{"formula": "yttrium bismuth iron oxide YBi2FeO6", "sg": "R3", "xc": "PBE", "V/N [Å³/atom]": 15}
{"formula": "Zn4TeSeS2", "sg": "Cm", "xc": "MS2", "V/N [Å³/atom]": 22}
{"formula": "bismuth thallium sulfide BiTlS3", "sg": "R3c", "case": "0.5 GPa", "xc": "PBEsol", "V/N [Å³/atom]": 26}
{"formula": "Hg2SSe", "sg": "Cm", "case": "+2.4% biaxial strain in the (010) plane", "xc": "Stillinger-Weber (force field)", "V/N [Å³/atom]": 27}
{"formula": "Y2O3", "sg": "P21/m", "case": "+1.5% biaxial strain in the (010) plane", "measured": "unstrained Y2O3 (Ia-3): volume = 14.81 Å³/atom (diffraction)", "xc": "MACE-MPA-0 (machine-learned potential)", "V/N [Å³/atom]": 14}
{"formula": "Hf3Si3N8", "sg": "Imm2", "xc": "LDA", "V/N [Å³/atom]": 11}
{"formula": "Ge2SnSiO8", "sg": "Pm", "xc": "PBEsol", "V/N [Å³/atom]": 10}
{"formula": "lutetium(III) telluride", "sg": "R-3c", "xc": "r2SCAN", "V/N [Å³/atom]": 34}
{"formula": "VNiB2", "sg": "Pnma", "xc": "PBE", "V/N [Å³/atom]": 9}
{"formula": "Al5Sb3As2", "sg": "I-4m2", "xc": "PBEsol", "V/N [Å³/atom]": 27}
{"formula": "indium aluminum arsenide In5AlAs6", "sg": "Cm", "case": "under uniaxial strain of +1.5% in the [100] direction", "xc": "PET-OMat-S (machine-learned potential)", "V/N [Å³/atom]": 29}
{"formula": "B20 iron monosilicide", "xc": "PBE", "V/N [Å³/atom]": 11}
{"formula": "Ag5CrSi2O8", "sg": "C2", "xc": "PBE+U", "V/N [Å³/atom]": 14}
{"formula": "Na-Mg-Au compound Na4MgAu", "sg": "I422", "xc": "PET-OMAD-S (machine-learned potential)", "V/N [Å³/atom]": 28}
{"formula": "Be4PdZn", "sg": "F-43m", "xc": "PW91", "V/N [Å³/atom]": 10}
{"formula": "Ge2Ti2Te5", "sg": "P-3m1", "xc": "rev-vdW-DF2", "V/N [Å³/atom]": 26}
{"formula": "Cs4HFBr2", "sg": "Cmmm", "xc": "WC", "V/N [Å³/atom]": 34}
{"formula": "La2Sc2Si3", "sg": "P-6m2", "xc": "LDA", "V/N [Å³/atom]": 28}
{"formula": "MgZn3O4", "sg": "Cm", "xc": "rigid-ion Morse (force field)", "V/N [Å³/atom]": 12}
{"formula": "GeBiSbSe4", "sg": "I-4m2", "xc": "WC", "V/N [Å³/atom]": 27}
{"formula": "As3Sb", "sg": "Pm", "case": "at 2 GPa", "xc": "PBE+D3(BJ)", "V/N [Å³/atom]": 22}
{"formula": "Ge2HfSiN4O2", "sg": "P1", "xc": "PET-OMAD-S (machine-learned potential)", "V/N [Å³/atom]": 15}
{"formula": "WTaCSi", "sg": "R3m", "xc": "MACE-MPA-0 (machine-learned potential)", "V/N [Å³/atom]": 13}
{"formula": "NaLaZr2O6", "sg": "I-42m", "xc": "SevenNet-l3i5+D3(BJ) (machine-learned potential)", "V/N [Å³/atom]": 14}